Simulation summary

Task: estimate the r²SCAN+rVV10 result for CrVO3 [R-3].
Answer: atomic volume 10 Å3/atom

Experiment gives Fe5B2P (I4/mcm) an ordered moment of 1.73 μB (tetragonal, for Fe, magnetization) and a net moment of 1.07 μB/atom (with about 12% of the phosphorus replaced by boron, at 2 K, by magnetometry, on a single crystal).
Task: estimate the r²SCAN result for Fe5B2P [I4/mcm].
Answer: largest site-resolved magnetic moment 2.57 Bohr magnetons, magnetisation μ0M 1.67 T, absolute value of the spin polarization at EF 50 % and magnetic energy difference ΔE = E_other − EFM (lowest-energy other order) 14 meV per magnetic atom

Q: What does r²SCAN, on the structure from r²SCAN+rVV10, of the electrons alone give for mercury(I) oxide (Hg2O) [P-1]?
A: The refractive index n (r2SCAN) is 3.151 and the birefringence calculated with r²SCAN is 0.702.

Task: estimate the r²SCAN+rVV10 result for RbGaGe2S6 [P1].
Answer: atomic volume 24 Å3/atom

Task: estimate the r²SCAN result for Co2AlSi2 [P-3m1] (no spin).
Answer: atomic volume 12 Å3/atom

Task: estimate the r²SCAN+rVV10 result for CuCrTeSe [P3m1].
Answer: atomic volume 19 Å3/atom

As measured, TlBr (Pm-3m) has a band gap of 2.7 eV.
Task: estimate the r²SCAN+rVV10 result for thallium bromide (TlBr) [R3m].
Answer: calculated bandgap 2.4 eV

Q: What does GGA-PBEsol give for L12 NiPt3?
A: The formation energy per atom is -0.1 eV atom⁻¹.

Task: estimate the r²SCAN+U result for Cd4CoI10 [I-4] (remark: the magnetic order is undecided).
Answer: largest site-resolved magnetic moment 2.60 Bohr magnetons, magnetisation μ0M 0.04 T and magnetic energy difference ΔE = E_other − EFM (lowest-energy other order) 0.0 meV per magnetic atom

Q: What does r²SCAN+rVV10 give for K2Ni2Te2F [I4/mmm]?
A: The formation energy per atom is -0.9 eV atom⁻¹.

Q: What does r²SCAN give for strontium plumbate (SrPbO3) [R-3]?
A: The magnetic moment per atom is 0.0 μB per atom.

Task: estimate the r²SCAN result for Ni5O6 [C2/m].
Answer: magnetic moment per atom 0.0 μB per atom